Task: estimate the DFT-LDA result for Co2FeAl (Fm-3m) (-1.2% uniaxial strain along [001]).
Answer: magnetization M 1.18 μB per atom
As measured, unstrained Co2FeAl (L2_1 Heusler, partly disordered, Fm-3m) has a saturation moment per atom of 1.323 μB (SQUID magnetometry).

Q: What does DD-RSH-CAM give for AgMn2InTe4 (I-42m) (+1.5% biaxial strain in the (001) plane)?
A: The magnetization M is 0.00 μB per atom.

Task: estimate the r2SCAN+rVV10 result for CrFe2MnZr2 (C2/m) (remark: doubtful).
Answer: magnetization M 0.67 μB per atom

Task: estimate the OFR2 result for AlNaO4V (I-4).
Answer: magnetization M 0.14 μB per atom

Task: estimate the LDA (VWN) result for GaMnSn (I4mm) (+1% biaxial strain in the (001) plane).
Answer: magnetization M 0.00 μB per atom

Q: What does r²SCAN give for MnPtNi4 (Cmmm) (+1.5% uniaxial strain along [100])?
A: The magnetization M is 1.17 μB per atom.

Q: What does N12 give for CoIr2Ni (C2/m) (+1.5% uniaxial strain along [100])?
A: The magnetization M is 0.53 μB per atom.

Q: What does MS0 give for AlIrMnPt (F-43m)?
A: The magnetization M is 1.15 μB per atom.

Q: What does AM05 give for Al2HfMn3 (P4/mmm) (+5.4% shear strain between [100] and [001])?
A: The magnetization M is 1.21 μB per atom.

Q: What does LDA+U give for rhombohedral bismuth ferrite (-3% biaxial strain in the (0001) plane)?
A: The magnetization M is 0.00 μB per atom.
In the lab, BiFeO3 (perovskite) shows a saturation moment per atom of 0.01 μB (in a saturating field, 5 K, weak ferromagnetism of canted antiferromagnet, epitaxial film, SQUID magnetometry).

Q: What does GGA-PBEsol give for Sc2MnFeAu8 (I4/mmm)?
A: The magnetization M is 0.59 μB per atom.

Q: What does r²SCAN give for Cl4CoF2Sn (P-1)?
A: The magnetization M is 0.38 μB per atom.

Task: estimate the rVV10 result for Hf2Se4Te2V (P3m1) (on the lattice of Hf2SnSe4Te2).
Answer: magnetization M 0.14 μB per atom

Task: estimate the r²SCAN result for HfRu4V3 (P4/mmm).
Answer: magnetization M 0.32 μB per atom

Task: estimate the HSE result for CdMnO3Zn (P-3m1) (remark: not the ground state).
Answer: magnetization M 0.83 μB per atom

Q: What does MS-B86bl give for FeV (Pm-3m) (remark: doubtful)?
A: The magnetization M is 0.39 μB per atom.
As measured, FeV (Pm-3m) has a net moment of 0.41 μB/atom (roughly).

Q: What does DFT-LDA give for manganese telluride (MnTe) (I-4m2)?
A: The magnetization M is 0.00 μB per atom.

Q: What does BEEF-vdW give for NiAs-type chromium monotelluride (P6_3/mmc)?
A: The magnetization M is 2.00 μB per atom.
As measured, it has a saturation moment per atom of 1.25 μB.

Task: estimate the DFT-LDA result for FeMn5 (Cmmm) (remark: doubtful: the run may have ended in a false, metastable or unconverged electronic or spin state).
Answer: magnetization M 0.00 μB per atom

Task: estimate the MS-PBEl result for Fe2Ga3 (P-3m1).
Answer: magnetization M 0.84 μB per atom

Q: What does HSE give for CdHg2Mn2O5 (R3m) (on the lattice of CdHg2Zn2O5)?
A: The magnetization M is 0.98 μB per atom.

Task: estimate the r2SCAN+rVV10 result for RuAlCl6 (R-3m) (remark: not the ground state).
Answer: magnetization M 0.00 μB per atom

Q: What does r²SCAN give for Ba3Ti2S6 (I4/mmm) (+1% biaxial strain in the (001) plane, other dimensions held)?
A: The magnetization M is 0.15 μB per atom.

Q: What does OFR2 give for FeGaMn (I4mm)?
A: The magnetization M is 1.35 μB per atom.